Simulation summary

Compound; Symmetry; Case; Theory; Remark; Result; lab value
CaP2O4H4; C2/c, #15; neutral vacancy on the hydrogen sublattice (VH) (site 1 of 2), 66-site supercell; rVV10; -; "calculated widest gap in the density of states around E_F 2.573 eV; calculated energy gap between occupied and unoccupied states 1.342 eV"; -
MgCd3S4; P3m1, #156; indium on the magnesium site (InMg), 1 out of 4; mBEEF; -; "calculated widest gap in the density of states around E_F 1.903 eV; calculated energy gap between occupied and unoccupied states 0.000 eV"; -
HfGe2Si3N8; C2/m, #12; indium on the silicon site (InSi) (6-fold site), 1 out of 6; HSE06; doubtful; "calculated widest gap in the density of states around E_F 1.624 eV; total magnetic moment per cell 1 μ_B; largest local spin magnetic moment μ_spin 0.199 μ_B"; -
In2GaAl3P6; P3m1, #156; hafnium on the indium site (HfIn) (site 1 of 2), 1 out of 6; B3PW91; doubtful: the run may have ended in a false, metastable or unconverged electronic or spin state; "calculated widest gap in the density of states around E_F 1.076 eV; total magnetic moment per cell 1 μ_B; largest local spin magnetic moment μ_spin 0.307 μ_B"; -
orthorhombic ZnSiN2; Pna21; Pd substituting for Si, 1 in 8; PBEsol; -; "calculated widest gap in the density of states around E_F 1.462 eV; calculated energy gap between occupied and unoccupied states 0.229 eV"; -
SnPtO4; -; Ge substituting for Sn in a sheet, 16.7% Ge; HSE06; -; "calculated widest gap in the density of states around E_F 3.817 eV; calculated energy gap between occupied and unoccupied states 3.817 eV"; -
Li2MgCdBi2; P-4m2, #115; -; HISS; -; "calculated widest gap in the density of states around E_F 0.632 eV; calculated energy gap between occupied and unoccupied states 0.632 eV"; -
ZnSnSi2O7; C2/c, #15; neutral native tin interstitial (Sn_i), 44-site supercell; evGW@r2SCAN; -; "calculated widest gap in the density of states around E_F 3.991 eV; calculated energy gap between occupied and unoccupied states 3.991 eV"; -
Pb2SeTe; C2/m; Al substituting for Pb (site 2 of 2), 1 in 18; HSE06; doubtful: the cells may differ in a second way, such as a distortion that only some of them made, so their differences needn't come from the stated change; calculated widest gap in the density of states around E_F 1.159 eV; undoped PbSe0.5Te0.5 (alloy, Fm-3m): band gap 0.3 eV (300 K, optical gap)
Cs3H2F; P-3m1, #164; neutral interstitial lithium (Li_i), 24-site supercell; MGGAC; -; "calculated widest gap in the density of states around E_F 3.088 eV; calculated energy gap between occupied and unoccupied states 0.000 eV"; -
Pb6S5Se; P-3m1, #164; neutral vacancy on the lead sublattice (VPb) (site 3 of 3), 36-site supercell; HSE06; -; calculated widest gap in the density of states around E_F 0.972 eV; -
ZnGeN2; R3m, #160; neutral vacancy on the germanium sublattice (VGe), 28-site supercell; PBE0; doubtful: the moment doesn't fit the electron count, so bands are partly filled on this k-mesh; "calculated widest gap in the density of states around E_F 1.372 eV; calculated energy gap between occupied and unoccupied states 0.000 eV; total magnetic moment per cell 1.25 μ_B; largest local spin magnetic moment μ_spin 0.975 μ_B"; undoped ZnGeN2 (Pna21): band gap 3.2 eV (powder, diffuse reflectance at room temperature)
ilmenite NiTiO3; R-3, #148; aluminum on the titanium site (AlTi), 1 out of 8; r2SCAN+rVV10; not the ground state; "calculated widest gap in the density of states around E_F 1.965 eV; calculated energy gap between occupied and unoccupied states 0.000 eV"; -
α-Ga4GeO8; -; -; HSE06; -; "calculated widest gap in the density of states around E_F 4.250 eV; calculated energy gap between occupied and unoccupied states 4.250 eV"; -
Ga7P6As; R3, #146; neutral vacancy on the phosphorus sublattice (VP) (site 2 of 2), 28-site supercell; HSE06; -; calculated widest gap in the density of states around E_F 1.322 eV; -
SrPbCdO2Cl2; Cm, #8; neutral vacancy on the strontium sublattice (VSr), 28-site supercell; HSE06; -; "calculated widest gap in the density of states around E_F 2.949 eV; calculated energy gap between occupied and unoccupied states 0.526 eV; total magnetic moment per cell 2 μ_B; largest local spin magnetic moment μ_spin 0.384 μ_B"; -
In2Al5P2As5; Cm, #8; neutral vacancy on the phosphorus sublattice (VP) (next to 4 Al), 42-site supercell; DD-RSH-CAM; -; "calculated widest gap in the density of states around E_F 0.490 eV; total magnetic moment per cell 1 μ_B; largest local spin magnetic moment μ_spin 0.054 μ_B"; -
Gd2Hf2O7; Fd-3m; Bi substituting for Hf, 1 in 8; HSE06; -; "calculated widest gap in the density of states around E_F 2.311 eV; calculated energy gap between occupied and unoccupied states 1.134 eV; total magnetic moment per cell 57 μ_B; largest local spin magnetic moment μ_spin 6.939 μ_B"; -
Y6MoO12; R-3, #148; -; B1WC; -; "calculated widest gap in the density of states around E_F 3.803 eV; calculated energy gap between occupied and unoccupied states 3.803 eV"; -
BaMoO4; I41/amd, #141; tungsten on the molybdenum site (WMo), 1 out of 8; HSE06; -; "calculated widest gap in the density of states around E_F 5.590 eV; calculated energy gap between occupied and unoccupied states 5.590 eV"; undoped BaMoO4 (scheelite, I41/a): optical gap 4.3 eV (powder, solid-state synthesis at 900 C, crystallite size 154 nm, UV-Vis absorption)
Rb2CuAuCl2Br4; I4/mmm, #139; sulfur on the bromine site (SBr), 1 out of 12; HSE06; -; "calculated widest gap in the density of states around E_F 1.817 eV; calculated energy gap between occupied and unoccupied states 1.025 eV; total magnetic moment per cell 1 μ_B; largest local spin magnetic moment μ_spin 0.576 μ_B"; -
HfSnO4; I-4m2; Nb substituting for Hf, 1 in 5; HSE06; -; "calculated widest gap in the density of states around E_F 4.561 eV; calculated energy gap between occupied and unoccupied states 0.000 eV"; -
NaLuPd6O8; Pm-3; neutral Na-on-Pd antisite, 32-atom cell; HSE06; -; "calculated widest gap in the density of states around E_F 0.654 eV; calculated energy gap between occupied and unoccupied states 0.000 eV"; -
InAlPSb; P3m1; -; HSE06; -; "calculated widest gap in the density of states around E_F 0.562 eV; calculated energy gap between occupied and unoccupied states 0.562 eV"; -